PET-OMat-S (machine-learned potential) predicts that orthorhombic Sn₅Ge₄Si (space group Imm2) (remark: without LO-TO splitting) has a highest zone-center phonon frequency of 319 cm⁻¹.
DFT-r2SCAN gives cubic Laves phase TaCr₂ ((111) plane strained biaxially by +1.5%) (remark: without LO-TO splitting) a highest zone-center phonon frequency of 405 cm⁻¹.
DFT-r2SCAN gives trigonal Sb₃Al₃N₂As₄ (space group P3m1) (remark: without LO-TO splitting) a highest zone-center phonon frequency of 608 cm⁻¹.
PET-OMat-S (machine-learned potential) predicts that rhombohedral KSrP (space group R-3m) (remark: without LO-TO splitting) has a highest zone-center phonon frequency of 244 cm⁻¹.
SevenNet-0+D3(BJ) (machine-learned potential) predicts that rhombohedral Zn₂HfSnO₆ (space group R3) (remark: without LO-TO splitting) has a highest zone-center phonon frequency of 636 cm⁻¹.
SevenNet-l3i5 (machine-learned potential) gives CrB-type YCo (remark: without LO-TO splitting) a highest zone-center phonon frequency of 178 cm⁻¹.
As measured, unstrained SiC (3-layer polytype, F-43m) has a highest zone-centre phonon of 795 cm⁻¹ (Raman). DFT-HSE06 gives trigonal SiC (space group P3m1) (-1.5% [11-20] uniaxial strain) (remark: without LO-TO splitting) a highest zone-center phonon frequency of 965 cm⁻¹.
In the lab, GaP (F-43m) at ambient pressure shows a highest zone-centre phonon of 364.8 cm⁻¹ (far-infrared ellipsometry). PBEsol+D4 gives 2H-GaP (at a pressure of 1.5 GPa) (remark: without LO-TO splitting) a highest zone-center phonon frequency of 385 cm⁻¹.
HSE12 gives CdGaAlSSe3 (space group P1) (-1% biaxial strain in the (001) plane) (remark: without LO-TO splitting) a highest zone-center phonon frequency of 425 cm⁻¹.
DFT-r2SCAN predicts that tetragonal NaCl₂ (space group I4/mmm) (remark: without LO-TO splitting) has a highest zone-center phonon frequency of 468 cm⁻¹.
DFT-r2SCAN predicts that tetragonal Sr₂SeTe (space group P4/mmm) (remark: without LO-TO splitting) has a highest zone-center phonon frequency of 152 cm⁻¹.
WC gives tetragonal ScRh₂PtB (space group P4/mmm) (remark: without LO-TO splitting) a highest zone-center phonon frequency of 646 cm⁻¹.